When CrTiC2 (R3m) is calculated with r²SCAN+rVV10, the mean atomic volume is 9.2 Å³ per atom.
We ran r2SCAN on HfBa2OS3 (Immm) and found that its mean atomic volume is 24.3 Å³ per atom.
We ran HSE06 on ZnNi4Yb (F-43m) (remark: doubtful) and found that its mean atomic volume is 13.7 Å³ per atom.
Experimentally, unstrained RuO2 (P42/mnm) has a volume of 10.46 Å³/atom (diffraction). We ran GFN1-xTB (tight binding) on rutile-type ruthenium dioxide (uniaxial strain ε = +1.5% along [100]) and found that its mean atomic volume is 10.6 Å³ per atom.
In the lab, HgTi3 (Pm-3n) shows a volume of 17.44 Å³/atom (diffraction). We ran SevenNet-0 (machine-learned potential) on A15 HgTi3 and found that its mean atomic volume is 17.5 Å³ per atom.
We ran LAK on Zr2N2O (I4/mmm) (+1.6% biaxial strain in the (001) plane) and found that its mean atomic volume is 18.4 Å³ per atom.
We ran BLYP on Ca2BaS3 (Immm) and found that its mean atomic volume is 29.1 Å³ per atom.
We ran SevenNet-l3i5 (machine-learned potential) on Rb2KF3 (I4/mmm) and found that its mean atomic volume is 30.0 Å³ per atom.
When TiZr5 (C2/m) is calculated with r2SCAN, the mean atomic volume is 22.1 Å³ per atom.
We ran PET-OMat-S (machine-learned potential) on lithium azide (R-3m) and found that its mean atomic volume is 11.3 Å³ per atom.
When GaInHf4O2 (P-6m2) is calculated with HSE06, the mean atomic volume is 16.0 Å³ per atom.
When SrAuGa2Sn (Imm2) is calculated with PBEsol, the mean atomic volume is 22.7 Å³ per atom.
When HfV3B8 (P6/mmm) is calculated with PET-OMat-S (machine-learned potential), the mean atomic volume is 8.4 Å³ per atom.
When Zn2Mg3O5 (R-3m) (4 GPa) is calculated with WC, the mean atomic volume is 9.4 Å³ per atom.
When Cd3ZnSSeTe2 (Cm) is calculated with revPBE0, the mean atomic volume is 30.0 Å³ per atom.
When Bi4As2Se3S (Cm) is calculated with r2SCAN, the mean atomic volume is 28.3 Å³ per atom.
When Cu2GeS3 (Imm2) (-0.75% uniaxial strain along [010]) is calculated with PBEsol, the mean atomic volume is 17.9 Å³ per atom.
When Pt2NaSe3 (R-3m) is calculated with PBEsol, the mean atomic volume is 22.7 Å³ per atom.
When HfTaSe2Te2 (P-3m1) is calculated with SCAN+rVV10, the mean atomic volume is 25.9 Å³ per atom.
When Fe4RuHf (F-43m) is calculated with r2SCAN, the mean atomic volume is 13.6 Å³ per atom.
When Mg4STe3 (Pmn21) is calculated with TPSS, the mean atomic volume is 31.1 Å³ per atom.
When Cd3PbSSe3 (Pmm2) is calculated with r2SCAN, the mean atomic volume is 30.3 Å³ per atom.
When Ir6RuZr (P4/mmm) is calculated with AM05, the mean atomic volume is 14.5 Å³ per atom.
When CsPSSe2 (Immm) is calculated with PET-OMAD-S (machine-learned potential), the mean atomic volume is 31.7 Å³ per atom.
When Al2Os2YB (P4/mmm) is calculated with r2SCAN, the mean atomic volume is 16.0 Å³ per atom.
When Zn4FeMn (P4/mmm) is calculated with PBEsol, the mean atomic volume is 12.8 Å³ per atom.
When Au2Fr2SeS (Amm2) is calculated with r²SCAN+rVV10, the mean atomic volume is 35.3 Å³ per atom.
When Zn2Cd2S3Se (Cmm2) (uniaxial strain ε = +2.4% along [010]) is calculated with BEEF-vdW, the mean atomic volume is 24.5 Å³ per atom.
When Be5STe4 (Imm2) is calculated with HSE12s, the mean atomic volume is 20.5 Å³ per atom.
When Ti2ZrZn3N6 (P31m) is calculated with PET-OMat-S+D3(BJ) (machine-learned potential), the mean atomic volume is 11.1 Å³ per atom.
When Zr2S (P63/mmc) is calculated with LDA, the mean atomic volume is 19.2 Å³ per atom.
We ran PBEsol on ZnNb3 (Pm-3m) and found that its mean atomic volume is 16.6 Å³ per atom.